Task: estimate the DFT-PBEsol result for Li2UF8 [I4/mmm, tetragonal].
Answer: ΔEf -3.09 eV atom⁻¹

Task: estimate the SG4 result for Ba4In4AsP3 [Pm] (remark: doubtful: it includes the strain energy of another functional's geometry).
Answer: ΔEf -0.76 eV atom⁻¹

Q: What does DFT-r2SCAN give for beta-SnSe [Cmcm] (+3% biaxial strain in the (001) plane, other dimensions held)?
A: The calculated direct gap Eg,dir is 0.751 eV.
When unstrained SnSe (Pnma) is measured, the smallest direct gap is 1.3 eV.

Task: estimate the DFT (LDA) result for NaZrPO5 [C2/c, monoclinic] (remark: doubtful: it includes the strain energy of another functional's geometry).
Answer: ΔEf -3.05 eV atom⁻¹

Q: What does r²SCAN+rVV10 give for TiZr2SSe5 [P3m1, trigonal]?
A: The D_calc is 5.038 g/cc, the mean distance to the closest neighbouring atom is 2.621 angstrom, the cell parameter a is 3.700 angstrom, the c-axis lattice parameter is 18.27 angstrom and the avg. NN distance at the Zr site (6 neighbors) is 2.649 angstrom.

Q: What does BEEF-vdW give for VNb2WSe8 [Pmm2, orthorhombic]?
A: The density of electronic states g(E) within roughly 0.4 eV on either side of the Fermi level is 0.422 states/eV per atom and the maximum local spin moment is 1.258 Bohr magnetons.

Task: estimate the DFT-PBEsol result for V2Mn3CoGa2 [R3m, rhombohedral].
Answer: ΔEf -0.30 eV atom⁻¹

Task: estimate the GFN1-xTB (tight binding) result for WS2 (tungsten disulfide) [P-6m2, hexagonal] (-0.75% isotropic strain within the (0001) plane) (remark: doubtful: it relaxed to a cell whose proportions differ from the given one's by over 8%).
Answer: harmonic mean of the directional hole effective masses 0.731 m_0, strain energy 1.468 meV/atom and average in-plane normal stress (+ tensile, − compressive) -1.805 GPa
When WS2 (single layer, P63/mmc) is measured, the hole mass is 0.4 m_e (monolayer, film, 110 K, ARPES).

Q: What does DFT-PBEsol give for CsTaI3 [P6_3/mmc, hexagonal]?
A: The calculated band gap is 0.00 eV.

Q: What does DFT-HSE06 give for La4PS7 [P-4m2, tetragonal]?
A: The calculated band gap is 0.00 eV.

Task: estimate the DFT (LDA) result for δ-TiH2 [Fm-3m] (+2% uniaxial strain along [110]).
Answer: calculated band gap 0.00 eV
Experimentally, unstrained TiH2 (Fm-3m) has a band gap of 0 eV (metallic, no gap).

Task: estimate the DFT-r2SCAN result for Sr2ZnN2O8 [C2/m, monoclinic].
Answer: calculated direct gap Eg,dir 4.059 eV

Task: estimate the PBEsol+D3(BJ) result for La2GeBr2 [P-3m1, trigonal] (shear strain of +1.12% between the [1-100] and [11-20] directions) (remark: doubtful: the gap is so narrow that the bands may be inverted).
Answer: harmonic mean of the directional hole effective masses 0.867 m_0

Task: estimate the OFR2 result for Ni5Au2Sb [I4/mmm, tetragonal] (at the lattice parameters of Ni5Mn2Sb).
Answer: density of electronic states g(E) within roughly 0.2 eV on either side of the Fermi level 0.749 states/eV per atom

Q: What does sX-LDA give for Bi2O3 [P-421c]?
A: The calculated band gap is 2.39 eV.
Measurements on it find a band gap of 2.58 eV (β, indirect).

Q: What does BEEF-vdW give for Ag3CuSe2 [R32, rhombohedral] (-1.5% isotropic strain within the (11-20) plane)?
A: The volume per atom is 22.4 Å³ per atom.